Computed values

At the r2SCAN+rVV10 level, Eu5Bi3 (space group P63/mcm, #193) shows an incompressibility of 35 GPa.

At the r2SCAN meta-GGA level, Nb6Mo5Ga (space group Immm, #71) shows an incompressibility of 212 GPa.

At the r2SCAN meta-GGA level, W2FeB2 (space group Immm, #71) shows an incompressibility of 319 GPa.

Experimentally, Cr3Te4 (C2/m) has a bulk modulus of 43 GPa (powder, synchrotron XRD in diamond anvil cell to 30 GPa). At the r2SCAN+rVV10 level, monoclinic Cr3Te4 shows an incompressibility of 57 GPa.

At the r2SCAN+rVV10 level, PdSiSe3 (space group C2/m, #12) shows an incompressibility of 26 GPa.

At the r2SCAN+rVV10 level, AgCuZnSiTe4 (space group I-4, #82) shows an incompressibility of 55 GPa.

According to r2SCAN meta-GGA, TiNbMnRh (space group P4mm, #99) has an incompressibility of 153 GPa.

According to r2SCAN+rVV10, Ba3AlP3 (space group Pnma, #62) has an incompressibility of 38 GPa.

According to r2SCAN meta-GGA, Ti2NbMn3 (space group P4/mmm, #123) has an incompressibility of 134 GPa.

According to r2SCAN meta-GGA, CoNi6Ga (space group P4/mmm) has an incompressibility of 209 GPa.

According to r2SCAN+rVV10, AgNb2Se4S2 (space group C2/m, #12) has an incompressibility of 40 GPa.

At the r2SCAN meta-GGA level, LaAu (space group Pnma, #62) shows an incompressibility of 72 GPa.

According to r2SCAN meta-GGA, Ti3NSe (space group Cmcm) has an incompressibility of 163 GPa.

According to r2SCAN+rVV10, CaLaAgTe2Se (space group Cmcm, #63) has an incompressibility of 46 GPa.

In the lab, TaP (I41md) shows a bulk modulus of 225 GPa (synchrotron XRD in a diamond anvil cell). According to r2SCAN meta-GGA, TaP (space group I41md, #109) has an incompressibility of 215 GPa.

According to r2SCAN+rVV10, C5H3N2S2 (space group P21, #4) has an incompressibility of 15 GPa.